Simulation summary

| Crystal | Symmetry | System | Theory | Remark | Calculated band-gap energy [eV] | lab value |
|---|---|---|---|---|---|---|
| Mo₂S₃Se | R3m, no. 160 | - | GFN1-xTB (tight binding) | doubtful: it relaxed to a cell whose proportions differ from the given one's by over 8% | 0.75 | Mo2S3Se (alloy, P63/mmc): optical gap = 1.79 eV (1 layer, photoluminescence) |
| Re2Se3Te | P3m1 | - | r2SCAN+rVV10 | - | 0.00 | - |
| bismuth sulfide | - | atomically thin sheet | TPSS | - | 1.64 | - |
| berndtite (tin disulfide) | P-3m1, no. 164 | -3.6% axial strain in the [1-100] direction | PBEsol+D3 | - | 0.94 | unstrained SnS2 (berndtite, P-3m1): band gap = 2.1 eV |
| Cs₂TaNbO₆ | P4/mmm, no. 123 | - | LDA | - | 1.32 | - |
| InAl₂PAs₂ | Imm2, no. 44 | - | RPBE+D3 | - | 1.42 | - |
| Hf3ZrSe8 | - | sheet, +0.75% biaxial strain in its plane | RPBE+SOC | - | 0.51 | - |
| Sr₂InSbN₄ | C2/m, no. 12 | +1.5% (001) biaxial strain | PBE | - | 0.43 | - |
| V₂Nb₃CN₄ | Immm, no. 71 | - | PBE | - | 0.00 | - |
| W2Mo2GeSi7 | P4mm | +2.4% biaxial strain in the (001) plane | PBE | - | 0.00 | - |
| sodium indate | R-3m, no. 166 | +2.4% (0001) biaxial strain | GLLB-SC | - | 4.04 | unstrained NaInO2 (R-3m): band gap = 3.9 eV (powder) |
| alpha-beryllium sulfate | - | - | GW (G₀W₀@PBE) | - | 10.33 | - |
| LaYAl₂O₆ | R32, no. 155 | -2.4% (0001) biaxial strain, out-of-plane dimension fixed | HSE06@PBE | - | 6.49 | - |
| WMoS₂Se₂ | P3m1, no. 156 | -2% axial strain in the [11-20] direction | r2SCAN0 | - | 1.57 | WMoS2Se2 (alloy, P63/mmc): optical gap = 1.74 eV (nanostructure, UV-Vis absorbance) |
| zinc blende copper(I) bromide | - | - | PBE | - | 0.41 | band gap = 3.0 eV (zincblende, direct, approximate) |
| rock-salt AlP | Fm-3m | - | HSE03 | - | 0.00 | AlP (F-43m): band gap = 2.45 eV (300 K, indirect absorption edge) |
| bismuth selenochloride | Pnma, no. 62 | [010]–[001] shear strain: +2.25% | LDA | - | 1.46 | - |
| K₂AuAs | Cmcm, no. 63 | -1% (001) biaxial strain | HSE06@PBE | - | 1.53 | - |
| Hf₃TiO₈ | I-42m, no. 121 | at the lattice parameters of Hf₃ZrO₈ | AM05 | - | 3.31 | - |
| Ti3Co3Si2Ge | P-6 | +1% biaxial strain in the (0001) plane | PBE | - | 0.00 | - |
| GaAl₂P₃ | P-3m1, no. 164 | - | HSEsol | - | 0.00 | - |
| cubic silver oxide | - | - | HSE06 | - | 1.20 | band gap = 1.2 eV |
| rock salt silver chloride | - | - | TASK | - | 2.51 | band gap = 3.2 eV (rock-salt, 300 K, indirect) |
| β-SnSe | Cmcm | -3% uniaxial strain along [100], other dimensions held | rev-vdW-DF2 | doubtful: the gap is so narrow that the bands may be crossed or inverted | 0.03 | unstrained SnSe (B29, Pnma): band gap = 0.88 eV |